Calculated properties

crystal	space group	system	method	remark	result	experimental value
MgZn3O4	Pm-3m	-	GGA-PBEsol	-	compression modulus 180 GPa	-
rhombohedral AlNi	R-3m	-	GGA-PBEsol	-	average volume per atom 11.7 Å^3/atom	AlNi (Pm-3m): volume 11.96 Å³/atom (diffraction)
rock-salt YS	-	-	GGA-PBEsol	-	average volume per atom 20.3 Å^3/atom	volume 20.65 Å³/atom (diffraction)
trigonal ordered ZnS0.5Se0.5	P3m1	-	GGA-PBE	-	average volume per atom 21.8 Å^3/atom	-
hcp Mg	-	-	PET-OMAD-S (machine-learned potential)	-	average volume per atom 22.4 Å^3/atom	volume 23.79 Å³/atom (diffraction)
trigonal TiHf2N3	P-3m1	-	GGA-PBE	-	ΔE_f -1.86 eV atom⁻¹	-
metacinnabar (HgS)	-	-	GGA-PBEsol	-	average volume per atom 25.4 Å^3/atom	volume 25.05 Å³/atom (diffraction)
2H-CuAlO2	P63/mmc	-	GGA-PBEsol	-	second-order elastic constant C33 587.2 GPa; second-order elastic constant C44 38.86 GPa; VRH Poisson's ratio 0.304; polycrystalline longitudinal elastic wave velocity v_l 7.577 km s⁻¹; transverse wave speed c_T in a polycrystalline solid 4.023 km s⁻¹; Θ_D (elastic) 623.2 K	-
cubic SbAl3As4	P-43m	-	PET-MAD-S 1.6 (machine-learned potential)	-	average volume per atom 25.3 Å^3/atom	-
zinc-blende ZnSe	-	under 1 GPa pressure	GGA-PBEsol	-	length of lattice vector a 5.602 angstrom; density 5.453 g/cm³; ⟨d_NN⟩ 2.426 angstrom; shortest Zn–neighbor distance in the first coordination shell 2.426 angstrom; distance from zinc to the furthest atom in its first coordination sphere 2.426 angstrom; volume change -1.460 %	ZnSe (cubic, F-43m) at ambient pressure: a = 5.669 Å; ZnSe (zincblende, F-43m) at ambient pressure: density 5.27 g/cm³
Cr	Im-3m	-	GGA-PBEsol	-	average volume per atom 11.1 Å^3/atom	volume 11.99 Å³/atom (diffraction)
L21 AlRu2Nb	-	-	PET-OMAD-S (machine-learned potential)	-	average volume per atom 14.3 Å^3/atom	volume 14.43 Å³/atom (diffraction)
trigonal Cu3Pt2	P-3m1	-	DFT-LDA	-	ΔE_f 0.17 eV atom⁻¹	-
orthorhombic CaBr2	Pnnm	same cell size and shape as CaCl2	GGA-PBE	-	hole effective mass (harmonic mean over directions) 0.905 m₀	-
Ga3AlAs4	I-42m	-	DFT-LDA	-	hole effective mass (harmonic mean over directions) 0.118 m₀	-
TaNbCN	P3m1	on the lattice of TaMoCN	r²SCAN	-	density of electronic states g(E) within roughly 0.2 eV on either side of the Fermi level 0.456 states/eV per atom; average v_F 4.449 10⁵ m/s	-
rhombohedral SrCAs2	R-3m	-	PET-OMat-S (machine-learned potential)	-	second-order elastic constant C11 27.38 GPa; second-order elastic constant C12 18.68 GPa; second-order elastic constant C13 21.04 GPa; second-order elastic constant C33 36.80 GPa; second-order elastic constant C44 0.64 GPa	-
tetragonal ordered Ga0.5Al0.5Sb	P-4m2	under 4 GPa pressure	GGA-PBEsol	-	average volume per atom 27.1 Å^3/atom	-
rhombohedral ordered AlP0.5As0.5	R-3m	-	r2SCAN+D4	-	average volume per atom 16.9 Å^3/atom	-
tetragonal CuKTe	P4/nmm	-	PET-OMat-S (machine-learned potential)	-	ΔE_f -0.52 eV atom⁻¹	-
MgZnO2	P4/mmm	+4.5% shear strain between [001] and [100]	GGA-PBE	doubtful	hole effective mass (harmonic mean over directions) 0.761 m₀	-
tetragonal AuHf2	I4/mmm	-	GGA-PBEsol	-	density 15.54 g/cm³; ⟨d_NN⟩ 2.935 angstrom; length of lattice vector a 3.207 angstrom; cell parameter along the c axis 11.51 angstrom; Au-site bond length averaged over the 12 nearest neighbours 3.026 angstrom	a = 3.231, c = 11.606 Å (X-ray powder diffraction)
tetragonal CoRuSi2	P4/mmm	-	GGA-PBEsol	without LO-TO splitting	maximum zone-center phonon frequency (no LO-TO splitting) 468 cm-1	-
NiAs-type TiAs	-	-	MACE-MPA-0 (machine-learned potential)	-	ΔE_f -0.93 eV atom⁻¹	-